First-principles data

At the HSE06 level, Mg$_{6}$STe$_{4}$Se [C2] shows a mean atomic volume of 23.7 Å³ per atom. According to PET-OMAD-S (machine-learned potential), Ag$_{2}$AsSe$_{3}$ [Imm2] has a mean atomic volume of 24.8 Å³ per atom. According to SevenNet-l3i5 (machine-learned potential), NiAgCu12Ge2 [Imm2] has a mean atomic volume of 12.6 Å³ per atom. According to PBEsol, MgFeAlO$_{4}$ [Imma] (remark: not the ground state) has a mean atomic volume of 9.9 Å³ per atom. At the PBEsol level, Al$_{4}$GaN$_{3}$As$_{2}$ [P1] shows a mean atomic volume of 14.5 Å³ per atom. At the MACE-MPA-0 (machine-learned potential) level, SrCaRhAgN [Pmmm] shows a mean atomic volume of 21.2 Å³ per atom. At the PET-MAD-S 1.6 (machine-learned potential) level, CaMg$_{5}$Pt$_{6}$ [Cmmm] shows a mean atomic volume of 16.4 Å³ per atom. According to r2SCAN+rVV10, Li$_{3}$MnPt$_{4}$Sn$_{4}$ [P$\bar{4}$3m] (remark: not the ground state) has a mean atomic volume of 19.4 Å³ per atom. At the MACE-MPA-0 (machine-learned potential) level, BaMgRu$_{2}$O$_{8}$ [I$\bar{4}$] shows a mean atomic volume of 14.4 Å³ per atom. At the r2SCAN+rVV10 level, Sr2Sc2O5 [C2/m] shows a mean atomic volume of 14.4 Å³ per atom. At the PET-OMat-S (machine-learned potential) level, HfIrCoGa [F-43m] shows a mean atomic volume of 15.0 Å³ per atom. According to PBEsol, MgGe$_{2}$O$_{5}$ [C2/c] has a mean atomic volume of 11.3 Å³ per atom. According to Stillinger-Weber (force field), ordered Cd$_{0.6}$Zn$_{0.4}$Te$_{0.8}$Se$_{0.2}$ [Cm] has a mean atomic volume of 30.3 Å³ per atom. According to rev-vdW-DF2, GaAlSe$_{3}$ [Cmc2$_{1}$] has a mean atomic volume of 23.6 Å³ per atom. According to MACE-MPA-0 (machine-learned potential), Ti$_{2}$CrCo [Fm$\bar{3}$m] has a mean atomic volume of 13.3 Å³ per atom. At the r2SCAN level, Pb$_{5}$MgSe$_{3}$S$_{3}$ [P4/mmm] shows a mean atomic volume of 27.0 Å³ per atom. At the PBEsol level, half-Heusler HoNiBi shows a mean atomic volume of 21.8 Å³ per atom. At the r2SCAN level, ordered CdSe$_{0.6}$Te$_{0.4}$ [Imm2] shows a mean atomic volume of 31.3 Å³ per atom. At the r2SCAN level, ordered Mg$_{0.25}$Zn$_{0.75}$MoO$_{4}$ [C2] shows a mean atomic volume of 10.9 Å³ per atom. At the r2SCAN+rVV10 level, Fe$_{2}$Co$_{3}$Ni$_{4}$ [C2/m] shows a mean atomic volume of 10.8 Å³ per atom. According to r2SCAN, Hf$_{2}$Pd$_{3}$In [P$\bar{3}$m1] has a mean atomic volume of 17.9 Å³ per atom. According to HSE06, InScO$_{2}$ [Ima2] has a mean atomic volume of 17.0 Å³ per atom. At the r2SCAN level, KTaO$_{3}$ [R$\bar{3}$] shows a mean atomic volume of 15.2 Å³ per atom. Experiment gives KTaO3 (Pm-3m) a volume of 12.69 Å³/atom (298 K, diffraction). At the PET-OMat-S (machine-learned potential) level, CoAu5In4 [Cm] shows a mean atomic volume of 20.8 Å³ per atom. According to MACE-MPA-0 (machine-learned potential), MgPb$_{3}$Te$_{2}$SSe [P1] has a mean atomic volume of 30.3 Å³ per atom. According to EAM (force field), TaAu$_{2}$Cu [P4/mmm] (remark: doubtful: it relaxed to a cell whose proportions differ from the given one's by over 8%) has a mean atomic volume of 16.4 Å³ per atom. According to MACE-MPA-0 (machine-learned potential), HfAuN [I4/mmm] has a mean atomic volume of 16.1 Å³ per atom. At the PBEsol level, Fe4Co3PtNi2 [Amm2] shows a mean atomic volume of 11.2 Å³ per atom. According to HSE12s, CdRh$_{4}$Zn$_{2}$Ge [P4/mmm] has a mean atomic volume of 14.0 Å³ per atom. According to PET-OMat-S+D3(BJ) (machine-learned potential), InAsS2Se2 [C2] has a mean atomic volume of 26.4 Å³ per atom. According to PET-OMat-S (machine-learned potential), Pd$_{4}$Fe$_{7}$PtCo$_{4}$Ni$_{4}$ [I4mm] has a mean atomic volume of 12.5 Å³ per atom. According to WC, Al$_{2}$InSi$_{3}$C$_{3}$N$_{3}$ [P31m] has a mean atomic volume of 11.1 Å³ per atom.